DFT results

formula & symmetry & case & functional & remark & result & measured \\
\hline
GaAl3B2P6 & P3m1 & - & PET-OMAD-S (machine-learned potential) & without LO-TO splitting & highest-frequency Γ mode without LO–TO splitting 739 cm^-1 & - \\
C$_{4}$Nb$_{2}$VW & Cm, monoclinic & - & PBEsol & - & volume per atom 10.5 Å^3/atom & - \\
Sr2AuSb & P4/mmm & - & PET-OMat-S (machine-learned potential) & - & bulk elastic modulus 36 GPa & - \\
ordered Ge$_{0.25}$Si$_{0.75}$ & Cc, monoclinic & - & PET-OMat-S (machine-learned potential) & - & volume per atom 19.2 Å^3/atom & - \\
ordered Sn$_{0.5}$Si$_{0.5}$O$_{2}$ & P222$_{1}$, orthorhombic & - & HSE06 & - & CBM effective mass 0.64 m_0 & - \\
NbPd$_{4}$ & I4/m, tetragonal & - & MACE-MPA-0 (machine-learned potential) & - & lowest zone-center optical phonon frequency (negative if imaginary) 116.9 cm^-1 & - \\
MgTi2O4 & Fd-3m & +3% biaxial strain in the (110) plane, other dimensions held & r²SCAN+rVV10 & - & electronic density of states near the Fermi level (within about 0.4 eV) 0.652 states/eV per atom & - \\
ordered BaSe$_{0.25}$Te$_{0.75}$ & Pmmm, orthorhombic & - & BLYP & - & hole effective mass m$_{h}$* harmonically averaged over directions 0.456 m_0 & - \\
InPd$_{3}$ & Pm$\bar{3}$m, cubic & under uniaxial strain of +2% in the [001] direction, other dimensions fixed & r²SCAN & - & electronic density of states near the Fermi level (within about 0.2 eV) 0.740 states/eV per atom; Fermi velocity averaged over the Fermi surface 3.819 10⁵ m/s; strain energy 3.419 meV/atom; stress along the uniaxial loading direction (positive for tension) 3.424 GPa & - \\
GeHfMo & Pnma, orthorhombic & under uniaxial strain of +1.5% in the [010] direction & r²SCAN & - & calculated band gap E$_{g}$ 0.00 eV & - \\
Bi$_{3}$S$_{6}$Sc & R$\bar{3}$, rhombohedral & - & r²SCAN & - & formation energy per atom -0.85 eV/atom & - \\
YCo2P2 & I4/mmm & - & r²SCAN & - & net magnetic moment μ 0.32 Bohr magnetons per atom & - \\
As$_{2}$Ir$_{2}$Sr & I4/mmm, tetragonal & - & AM05 & - & volume per atom 19.7 Å^3/atom & - \\
LaRbSe$_{2}$ & R$\bar{3}$m, rhombohedral & - & PBE0@PBE & - & calculated band gap E$_{g}$ 3.74 eV & - \\
Bi$_{2}$NOSc$_{4}$Zr$_{2}$ & I4/mmm, tetragonal & - & r²SCAN & - & formation energy per atom -1.18 eV/atom & - \\
AgSTe$_{2}$ & Cm, monoclinic & - & PET-MAD-S 1.6 (machine-learned potential) & - & lowest zone-center optical phonon frequency (negative if imaginary) -45.76 cm^-1 & - \\
MgTi$_{2}$ & Cmcm, orthorhombic & - & r²SCAN & - & electronic density of states near the Fermi level (within about 0.2 eV) 1.034 states/eV per atom & - \\
AsSSb$_{3}$Te$_{5}$ & R3m, rhombohedral & - & LDA & - & formation energy per atom -0.11 eV/atom & - \\
tetragonal Cu2MgSiTe4 & I-42m & - & PET-OMat-S (machine-learned potential) & - & volume per atom 28.4 Å^3/atom & - \\
As$_{2}$Ga$_{3}$In$_{2}$P$_{3}$ & R3m, rhombohedral & - & HSE03 & - & calculated band gap E$_{g}$ 0.77 eV & - \\
AlBN$_{2}$ & P$\bar{4}$m2, tetragonal & - & HSE06+BSE & - & index of refraction n at a wavelength of 589 nm accounting for electron-hole attraction 2.254 & - \\
BiLi$_{2}$O$_{6}$Ta & R3, rhombohedral & +1.5% (0001) biaxial strain, out-of-plane dimension fixed & HSE06 & - & calculated band gap E$_{g}$ 2.92 eV & - \\
AgPtSb & F$\bar{4}$3m, cubic & - & LDA & without LO-TO splitting & highest-frequency Γ mode without LO–TO splitting 165 cm^-1 & - \\
CaGe$_{2}$MgPt & I$\bar{4}$m2, tetragonal & - & PBEsol & - & resistivity ρ at 300 K 14.4 micro-ohm cm & - \\
ScSe$_{2}$ & P$\bar{1}$, triclinic & - & MS-B86bl & - & volume per atom 25.5 Å^3/atom & - \\
MgSe$_{2}$Sn$_{4}$Te$_{3}$ & R3m, rhombohedral & in the unit cell of Pb$_{4}$MgSe$_{2}$Te$_{3}$ & r²SCAN & without LO-TO splitting & highest-frequency Γ mode without LO–TO splitting 186 cm^-1 & - \\
CrAu4 & C2/m & +1.5% biaxial strain in the (001) plane & PBEsol+SOC & - & electronic density of states near the Fermi level (within about 0.4 eV) 0.495 states/eV per atom; largest local spin magnetic moment μ$_{spin}$ 3.438 μ_B; largest orbital moment magnitude on any atom 0.026 μ_B & unstrained CrAu4 (Au4X structure, I4/m): ordered moment 3.2 μB (for Cr, literature magnetic measurement) \\
Al$_{4}$As$_{4}$InSb & Imm2, orthorhombic & - & PBEsol & - & lowest zone-center optical phonon frequency (negative if imaginary) 49.90 cm^-1 & - \\
AsPdRu & P4/nmm, tetragonal & - & SOGGA11 & - & volume per atom 16.1 Å^3/atom & - \\
RuTa & Cmmm, orthorhombic & - & HSE06 & - & volume per atom 15.6 Å^3/atom & RuTa (P4/mmm): volume 15.37 Å³/atom (diffraction) \\
Co2Pt2IrAl & P4mm & on the lattice of Co2Pt2NiAl & PBEsol & without LO-TO splitting & highest-frequency Γ mode without LO–TO splitting 383 cm^-1 & - \\
BiLi$_{3}$SSe$_{3}$ & Cm, monoclinic & - & PBEsol & doubtful & average electronic part of the relative permittivity 9.184; mean long-wavelength refractive index 3.030 & - \\